First-principles data

[rVV10] triclinic C28H24N2O4S4 (space group P-1, no. 2) (remark: without LO-TO splitting): highest optical phonon frequency at Γ = 3148 cm-1
[MACE-MPA-0+D3(BJ) (machine-learned potential)] tetragonal NaCuBi2O2S2 (space group P-4m2, no. 115) (remark: without LO-TO splitting): highest optical phonon frequency at Γ = 443 cm-1
[MACE-MPA-0 (machine-learned potential)] tetragonal UPt5Al2 (space group I4/mmm, no. 139) (remark: without LO-TO splitting): highest optical phonon frequency at Γ = 302 cm-1
[PET-OMat-S (machine-learned potential)] tetragonal Ta4OsFe3 (space group P4/mmm, no. 123) (remark: without LO-TO splitting): highest optical phonon frequency at Γ = 206 cm-1
[GGA-PBEsol] cubic LiNbRuSi (space group F-43m, no. 216) (remark: without LO-TO splitting): highest optical phonon frequency at Γ = 470 cm-1
[r²SCAN] tetragonal NbCo3Al2 (space group P4/mmm, no. 123) (remark: without LO-TO splitting): highest optical phonon frequency at Γ = 397 cm-1
[GGA-PBEsol] CoCu2In3 (space group P-3m1) (remark: without LO-TO splitting): highest optical phonon frequency at Γ = 175 cm-1
[GGA-PBEsol] Au3VS3Te (space group R3m) (remark: without LO-TO splitting): highest optical phonon frequency at Γ = 380 cm-1
[GGA-PBEsol] hexagonal Cs3Cl2Br (space group P-6m2, no. 187), uniaxial [0001] strain of +1.6%, laterally clamped (remark: without LO-TO splitting): highest optical phonon frequency at Γ = 142 cm-1
[HISS] LaAu4Ga3 (space group P4/mmm) (remark: without LO-TO splitting): highest optical phonon frequency at Γ = 227 cm-1
[MACE-MPA-0 (machine-learned potential)] tetragonal Pd8CuAg (space group P4/m, no. 83) (remark: without LO-TO splitting): highest optical phonon frequency at Γ = 191 cm-1
[MACE-MPA-0 (machine-learned potential)] rhombohedral In3Al2N2Sb3 (space group R3m, no. 160) (remark: without LO-TO splitting): highest optical phonon frequency at Γ = 687 cm-1
[r²SCAN] monoclinic La4AlSiNO8 (space group P21/c, no. 14) (remark: without LO-TO splitting): highest optical phonon frequency at Γ = 1063 cm-1
[GGA-PBEsol] trigonal ordered In0.25Sc0.25Al0.5N (space group P3m1, no. 156) (remark: without LO-TO splitting): highest optical phonon frequency at Γ = 753 cm-1
[GGA-PBEsol] trigonal MgZn2O3 (space group P3m1, no. 156), uniaxial [11-20] strain of +2.4% (remark: without LO-TO splitting): highest optical phonon frequency at Γ = 602 cm-1
[HISS] tetragonal Ti4CuNi (space group P4/mmm, no. 123) (remark: without LO-TO splitting): highest optical phonon frequency at Γ = 329 cm-1
[GGA-PBEsol] cubic Cd2Pd6B (space group Fm-3m, no. 225) (remark: without LO-TO splitting): highest optical phonon frequency at Γ = 568 cm-1
[GGA-PBEsol] orthorhombic Sc5Bi (space group Cmmm, no. 65) (remark: without LO-TO splitting): highest optical phonon frequency at Γ = 216 cm-1
[MACE-MPA-0 (machine-learned potential)] CsKIn2O2 (space group Cm) (remark: without LO-TO splitting): highest optical phonon frequency at Γ = 318 cm-1
[SOGGA] tetragonal YHfPt2 (space group P4/mmm, no. 123) (remark: without LO-TO splitting): highest optical phonon frequency at Γ = 180 cm-1
[MACE-MPA-0 (machine-learned potential)] tetragonal Ta5VPd2 (space group P-4m2, no. 115) (remark: without LO-TO splitting): highest optical phonon frequency at Γ = 152 cm-1
[rVV10] C16H12N2O8PtS4 (space group P-1), at 2 GPa (remark: without LO-TO splitting): highest optical phonon frequency at Γ = 3172 cm-1
[r²SCAN] tetragonal ZnLuAlSe4 (space group I-4, no. 82) (remark: without LO-TO splitting): highest optical phonon frequency at Γ = 365 cm-1
[SevenNet-l3i5 (machine-learned potential)] orthorhombic RuAuNi4Si6 (space group Pmm2, no. 25) (remark: without LO-TO splitting): highest optical phonon frequency at Γ = 406 cm-1
[SevenNet-l3i5 (machine-learned potential)] monoclinic HfTaSi3C5 (space group Cm, no. 8) (remark: without LO-TO splitting): highest optical phonon frequency at Γ = 791 cm-1
[rVV10] triclinic C10H2CuF12O4 (space group P-1, no. 2), under 3 GPa (remark: without LO-TO splitting): highest optical phonon frequency at Γ = 3228 cm-1
[PET-MAD-S 1.6 (machine-learned potential)] monoclinic Ba4SiF4 (space group C2/m, no. 12) (remark: without LO-TO splitting): highest optical phonon frequency at Γ = 289 cm-1
[PET-OMAD-S (machine-learned potential)] In5Al3N4Sb4 (space group R3m) (remark: without LO-TO splitting): highest optical phonon frequency at Γ = 740 cm-1
[PET-MAD-S 1.6+D3(BJ) (machine-learned potential)] orthorhombic CO2 (space group Pnma, no. 62), under 3 GPa (remark: without LO-TO splitting): highest optical phonon frequency at Γ = 2354 cm-1; vs experimental value: CO2 (alpha-CO2 (cubic), Pa-3): highest zone-centre phonon 2344 cm⁻¹ (film, 65 K, infrared transmission spectroscopy)
[r2SCAN+D3(BJ)] C6H4S4 (space group P-1), at 1 GPa (remark: without LO-TO splitting): highest optical phonon frequency at Γ = 3236 cm-1
[r²SCAN] monoclinic Y4OTe5 (space group C2/m, no. 12) (remark: doubtful: it relaxed to a cell whose proportions differ from the given one's by over 8%; without LO-TO splitting): highest optical phonon frequency at Γ = 703 cm-1
[SevenNet-0 (machine-learned potential)] monoclinic Ni4CoSn (space group C2/m, no. 12) (remark: without LO-TO splitting): highest optical phonon frequency at Γ = 248 cm-1